Computed values

PBE run on Si-III finished: average volume per atom = 18.5 Å3/atom [experimental value: volume 18.26 Å³/atom (diffraction)]
PBE run on SnSi9 (space group R3m) finished: average volume per atom = 21.8 Å3/atom
PBE run on cubic Pt₂BeGa (space group Fm3̄m) finished: average volume per atom = 13.6 Å3/atom
PBE run on trigonal CsAg₃O₂ (space group P3̄m1), -1.6% biaxial strain in the (0001) plane finished: average volume per atom = 27.2 Å3/atom
SevenNet-l3i5 (machine-learned potential) run on monoclinic ordered Ge₀.₂₅Si₀.₇₅O₂ (space group C2/m) finished: average volume per atom = 8.4 Å3/atom
PBE run on rhombohedral YSc₃AlN₅ (space group R3m) finished: average volume per atom = 11.5 Å3/atom
PBE run on trigonal CrNiTe₂ (space group P3̄m1), +1.5% uniaxial strain along [11-20] finished: average volume per atom = 20.8 Å3/atom
Stillinger-Weber (force field) run on trigonal CdZn₃S₂Se₂ (space group P3m1) finished: average volume per atom = 22.4 Å3/atom
PBE run on rhombohedral SnGe₂N₄ (space group R3m) finished: average volume per atom = 11.4 Å3/atom
SevenNet-0 (machine-learned potential) run on ScTaO4 (space group P21/c) finished: average volume per atom = 12.0 Å3/atom
PBEsol run on rock-salt TaC (space group Fm-3m) finished: average volume per atom = 11.0 Å3/atom [experimental value: volume 11.04 Å³/atom (diffraction)]
PBEsol run on TiN, -0.8% uniaxial strain along [001] finished: average volume per atom = 9.3 Å3/atom [experimental value: unstrained TiN (Fm-3m): volume 9.51 Å³/atom (diffraction)]
PBE+U run on tetragonal Ca₃NiTaO₇ (space group I4mm) finished: average volume per atom = 12.8 Å3/atom
MACE-MPA-0 (machine-learned potential) run on MgLaLuO4 (space group I4mm), at 3 GPa finished: average volume per atom = 12.5 Å3/atom
r2SCAN run on cubic SiO₂ (space group Fd3̄m) finished: average volume per atom = 16.9 Å3/atom [experimental value: volume 15.04 Å³/atom (diffraction)]
PBE run on BaLaMn2O6 (space group P4/mmm), spins alternating (001) planes finished: average volume per atom = 12.2 Å3/atom
LDA run on Hf2NbCr2N5 (space group R3m), -3% biaxial strain in the (0001) plane finished: average volume per atom = 9.5 Å3/atom
MACE-MPA-0 (machine-learned potential) run on rhombohedral Tl₃SbO₃ (space group R3m) finished: average volume per atom = 24.2 Å3/atom
PBE run on Ga2AlSb3 (space group Imm2), +3% uniaxial strain along [100] finished: average volume per atom = 30.6 Å3/atom
AM05 run on orthorhombic As₂SiO₅ (space group Cmc2₁) (remark: doubtful: it relaxed to a cell whose proportions differ from the given one's by over 8%) finished: average volume per atom = 13.2 Å3/atom
r2SCAN run on chalcopyrite ZnGeAs₂ finished: average volume per atom = 22.5 Å3/atom [experimental value: volume 22.40 Å³/atom (diffraction)]
PBE run on rhombohedral Al₄Mn (space group R3̄m), at 4.5 GPa finished: average volume per atom = 14.5 Å3/atom
GFN1-xTB (tight binding) run on trigonal SnSi₅ (space group P3m1) finished: average volume per atom = 23.4 Å3/atom
PBEsol run on MgAg2 (space group Cmcm), at 8 GPa finished: average volume per atom = 16.0 Å3/atom